CHGNet 0.3.0 (machine-learned potential) gives monoclinic ZrSi₅N₈ [#6] (-0.8% biaxial strain in the (100) plane) an average volume per atom of 12 Å^3/atom.
DFT (LDA) gives tetragonal SnZnO₂ [#99] an average volume per atom of 16 Å^3/atom.
PET-OMat-S (machine-learned potential) gives simple cubic Bi [#221] an average volume per atom of 35 Å^3/atom. When Bi (R-3m) is measured, the volume is 34.99 Å³/atom (4 K, diffraction).
DFT-PBEsol predicts that tetragonal B₂AsSb [#115] has an average volume per atom of 16 Å^3/atom.